Calculated properties

When RuRhAl2 in Fm-3m is calculated with DFT (r2SCAN), the density of states within about 0.2 eV of the Fermi level is 0.254 states/eV per atom, the mean Fermi velocity is 8.907 10⁵ m/s, the shear modulus (Hill average) is 132.0 GPa, the Young's modulus (Hill average) is 330.0 GPa, the elastic constant C11 is 402.8 GPa and the elastic constant C12 is 128.4 GPa.
When MoAg in Cmmm (+1% uniaxial strain along [001]) is calculated with PET-OMAD-S (machine-learned potential) (remark: without LO-TO splitting), the highest zone-center phonon frequency is 207 cm-1.
We ran HSE06@PBE on NaLiTaNbO6 in R3 (+1.2% uniaxial strain along [0001]) and found that its calculated band gap is 6.20 eV.
When TaNbO5 in P2/m (+2.25% biaxial strain in the (001) plane) is calculated with DFT-PBEsol, the mean electron effective mass is 1.16 m_e.
We ran DFT-PBE on cubic SrTiO3 in Pm-3m (-1% biaxial strain in the (001) plane) and found that its energy relative to the unstrained cell is 2.850 meV/atom and its mean in-plane stress, positive in tension is -3.771 GPa.
We ran r²SCAN+rVV10 on Mo2STe3 in Imm2 (-0.5% biaxial strain in the (010) plane) and found that its longest distance from Te to its first shell of neighbours is 2.736 Å and its strain normal to the (010) plane is 0.273 %.
We ran DFT-PBE on CsCl-type RuSi in Pm-3m and found that its volume is 12.7 Å³/atom.
When Ba2AlTaO6 in P4/mmm is calculated with TPSS, the calculated smallest direct gap is 1.456 eV.
We ran SevenNet-0 (machine-learned potential) on NbTiCo4 in F-43m and found that its formation energy is -0.26 eV/atom.
When GeSiO4 in Pmn2_1 (+0.8% biaxial strain in the (001) plane) is calculated with DFT-PBE, the hole mass (harmonic mean over directions) is 1.354 m_e.
When W2GeSi3 in Amm2 (-2% uniaxial strain along [100]) is calculated with DFT-PBEsol (remark: doubtful: the k-mesh, or the interpolation on it, may be too coarse), the density of states within about 0.2 eV of the Fermi level is 0.133 states/eV per atom.
When PbGe in F-43m is calculated with LDA (VWN)+SOC, the density of states within about 0.2 eV of the Fermi level is 0.176 states/eV per atom and the mean Fermi velocity is 8.027 10⁵ m/s.
We ran DFT-PBE on Li2Mn3SbO8 in C2/m and found that its density of states within about 0.4 eV of the Fermi level is 0.180 states/eV per atom, its spin polarisation near the Fermi level is 15.06 % and its largest spin moment on one atom is 3.579 μB.
We ran PBE+D3(BJ) on SnMoS4 in P-6m2 and found that its volume is 19.4 Å³/atom.
When Co4SiGe3 in R3 is calculated with MACE-MPA-0 (machine-learned potential), the elastic constant C44 is 82.69 GPa, the Poisson's ratio (Hill average) is 0.286, the longitudinal speed of sound in a polycrystal is 6.005 km/s, the transverse speed of sound in a polycrystal is 3.288 km/s and the elastic Debye temperature is 477.3 K.
We ran DFT-PBE on tetragonal SiS2 (remark: without LO-TO splitting) and found that its highest zone-center phonon frequency is 529 cm-1. When SiS2 (bulk chain structure of edge-sharing tetrahedra, Ibam) is measured, the highest zone-centre phonon is 630 cm⁻¹ (Raman).
When hcp Rh (+2.4% uniaxial strain along [11-20]) is calculated with DFT-PBE, the density of states within about 0.2 eV of the Fermi level is 1.786 states/eV per atom, the energy relative to the unstrained cell is 7.352 meV/atom and the uniaxial stress, positive in tension is 6.907 GPa.
When BaSrHfTiO6 in F-43m is calculated with RPBE, the formation energy is -3.01 eV/atom.
We ran DFT (r2SCAN) on AuGaAl in F-43m (on the lattice of CuGaAl) and found that its elastic constant C44 is 41.95 GPa, its Poisson's ratio (Hill average) is 0.434, its longitudinal speed of sound in a polycrystal is 5.124 km/s, its transverse speed of sound in a polycrystal is 1.746 km/s and its elastic Debye temperature is 236.1 K.
We ran PET-OMAD-S (machine-learned potential) on C40 TaSi2 and found that its bulk modulus is 179 GPa. Measurements on it find a bulk modulus of 192.5 GPa (295 K, resonant ultrasound spectroscopy).
When CaCu2VF8 in I-4 is calculated with PBE+U, the net magnetic moment is 0.08 μB/atom.
When a sheet of MoSnSe4 (on the lattice of VSnSe4) is calculated with hybrid DFT (HSE06), the calculated band gap is 0.00 eV.
When moissanite-6H (SiC) is calculated with SevenNet-l3i5 (machine-learned potential), the volume is 10.5 Å³/atom. In experiments on it, the volume is 10.36 Å³/atom (6-layer polytype, diffraction).
When RuCuZn4 in P6/mmm (on the lattice of NiCuZn4) is calculated with PW91, the density of states within about 0.2 eV of the Fermi level is 0.419 states/eV per atom.
When Ti6BSi2 in P-62m is calculated with DFT-PBE, the lattice constant a is 6.788 Å, the lattice constant c is 3.315 Å, the density is 4.446 g/cm³, the mean distance to the nearest neighbour is 2.503 Å, the shortest distance from B to its first shell of neighbours is 2.317 Å and the longest distance from B to its first shell of neighbours is 2.317 Å. When it is measured, a = 6.803, c = 3.337 Å (polycrystal, 295 K, X-ray diffraction).
When MnAuAl4 in I422 is calculated with DFT-PBE, the lattice constant a is 6.177 Å, the lattice constant c is 5.166 Å, the density is 6.062 g/cm³, the mean distance to the nearest neighbour is 2.626 Å, the shortest distance from Mn to its first shell of neighbours is 2.583 Å and the longest distance from Mn to its first shell of neighbours is 2.648 Å.
We ran DFT-PBEsol on HfMoN2 in P4/mmm and found that its formation energy is -1.14 eV/atom.
We ran DFT (r2SCAN) on HfSi in Cmmm (on the lattice of NbSi) and found that its calculated band gap is 0.00 eV.
We ran DFT-PBE on In5AlP6 in Pm (+1% biaxial strain in the (001) plane) and found that its energy relative to the unstrained cell is 2.105 meV/atom and its mean in-plane stress, positive in tension is 1.321 GPa.
When Ga2AlSb3 in P3m1 is calculated with PBEsol+D3, the hole mass (harmonic mean over directions) is 0.067 m_e, the shear modulus (Hill average) is 31.12 GPa, the Young's modulus (Hill average) is 78.53 GPa, the elastic constant C11 is 102.1 GPa and the elastic constant C12 is 34.34 GPa.
When In5P4As in I-4m2 is calculated with SevenNet-0 (machine-learned potential), the formation energy is -0.22 eV/atom.
We ran DFT-PBE on NbTiO4 in Pmn2_1 (on the lattice of NbWO4) and found that its density of states within about 0.4 eV of the Fermi level is 0.245 states/eV per atom.